DFT results

Within r2SCAN+D3(BJ), PtTiTe4 (#10) (pressurized to 6 GPa) is found to have an a-axis length of 5.654 Å, a lattice parameter b of 3.856 Å, a c-axis lattice parameter of 6.603 Å, a mass density of 8.690 g/cc, an average nearest-neighbor distance of 2.688 Å and a shortest center-to-vertex distance in the Ti coordination polyhedron of 2.697 Å.
CrVB2 (#38) (+2.25% isotropic strain within the (001) plane) was studied in r²SCAN, where its a-axis length equals 2.993 Å, its lattice parameter b equals 3.041 Å, its c-axis lattice parameter equals 7.821 Å, its mass density equals 5.812 g/cc, its average nearest-neighbor distance equals 2.014 Å and its shortest center-to-vertex distance in the Cr coordination polyhedron equals 2.227 Å.
Pt3SnS4Se4 (#156) was studied in r2SCAN+D3(BJ), where its a-axis length equals 3.661 Å, its c-axis lattice parameter equals 21.80 Å, its mass density equals 7.536 g/cc, its average nearest-neighbor distance equals 2.495 Å, its shortest center-to-vertex distance in the S coordination polyhedron equals 2.412 Å and its longest S bond length in the first coordination shell equals 2.572 Å.
TaNO (#12) (-1.6% isotropic strain within the (100) plane) was studied in HSE, where its a-axis length equals 13.19 Å, its lattice parameter b equals 3.792 Å, its c-axis lattice parameter equals 6.599 Å, its mass density equals 8.856 g/cc, its average nearest-neighbor distance equals 1.931 Å and its shortest center-to-vertex distance in the O coordination polyhedron equals 1.890 Å. Experimentally, TaNO (C2/m) has a = 12.931, b = 3.874, c = 6.698 Å (powder X-ray diffraction, on the paper's own axes).
YAlO2S (P4mm) (-3.6% biaxial strain in the (001) plane) was studied in HSE, where its a-axis length equals 3.511 Å, its c-axis lattice parameter equals 5.601 Å, its mass density equals 4.326 g/cc, its average nearest-neighbor distance equals 2.012 Å, its shortest center-to-vertex distance in the Al coordination polyhedron equals 1.844 Å and its longest Al bond length in the first coordination shell equals 1.844 Å.
Ge3Si2C (#8) (+1% isotropic strain within the (001) plane) was studied in r²SCAN, where its a-axis length equals 12.40 Å, its lattice parameter b equals 3.664 Å, its c-axis lattice parameter equals 5.206 Å, its mass density equals 4.443 g/cc, its average nearest-neighbor distance equals 2.147 Å and its shortest center-to-vertex distance in the C coordination polyhedron equals 2.021 Å.
Within r²SCAN, CuSrO6I (#163) is found to have an a-axis length of 5.145 Å, a c-axis lattice parameter of 10.75 Å, a mass density of 5.043 g/cc, an average nearest-neighbor distance of 1.964 Å, a shortest center-to-vertex distance in the Sr coordination polyhedron of 2.535 Å and a longest Sr bond length in the first coordination shell of 2.535 Å.
Within r2SCAN+D3(BJ), C10H6Tl2F4N4 (#12) (pressurized to 3 GPa) is found to have an a-axis length of 9.652 Å, a lattice parameter b of 8.634 Å, a c-axis lattice parameter of 6.631 Å, a mass density of 4.008 g/cc, an average nearest-neighbor distance of 1.371 Å and a shortest center-to-vertex distance in the N coordination polyhedron of 1.326 Å.
Within r²SCAN, MnP-type ruthenium monophosphide is found to have an a-axis length of 5.525 Å, a lattice parameter b of 3.173 Å, a c-axis lattice parameter of 6.148 Å, a mass density of 8.137 g/cc and an average nearest-neighbor distance of 2.326 Å. Measurements on RuP (Pnma) find a = 5.524, c = 6.128 Å (orthorhombic Pnma, 300 K, powder XRD, on the paper's own axes) and a density of 8.194 g/cm³ (x-ray).
Within HSE, AgYSSe (#4) (pressurized to 4 GPa) is found to have an a-axis length of 4.082 Å, a lattice parameter b of 6.550 Å, a c-axis lattice parameter of 6.547 Å, a mass density of 5.841 g/cc, an average nearest-neighbor distance of 2.635 Å and a shortest center-to-vertex distance in the Y coordination polyhedron of 2.696 Å.
Within GGA-PBEsol, Ta2WFe (P4/mmm) (spins ferromagnetic) is found to have an a-axis length of 3.144 Å, a c-axis lattice parameter of 6.193 Å, a mass density of 16.32 g/cc and an average nearest-neighbor distance of 2.693 Å.
ReMoS2Te2 (#44) was studied in r²SCAN, where its a-axis length equals 7.025 Å, its lattice parameter b equals 7.350 Å, its c-axis lattice parameter equals 10.31 Å, its mass density equals 7.505 g/cc, its average nearest-neighbor distance equals 2.494 Å and its shortest center-to-vertex distance in the Te coordination polyhedron equals 2.794 Å.